C₂H₆Hg (space group P2₁/c) was studied in LDA, where its average electron effective mass equals 0.90 m0.

Within r2SCAN+D3(BJ), SnSe2 (space group R-3m) (+1% uniaxial strain along [11-20]) is found to have a strain energy of 0.787 meV/atom and a uniaxial stress (+ tensile, − compressive) of 0.956 GPa.

HfCuN₂ (space group I4₁/amd) was studied in GGA-PBEsol, where its computed band gap equals 0.00 eV.

Experiment gives MoSr2O4 (I4/mmm) a band gap of 0 eV (a metal, no gap). layered perovskite MoSr₂O₄ was studied in rev-vdW-DF2, where its computed band gap equals 0.00 eV.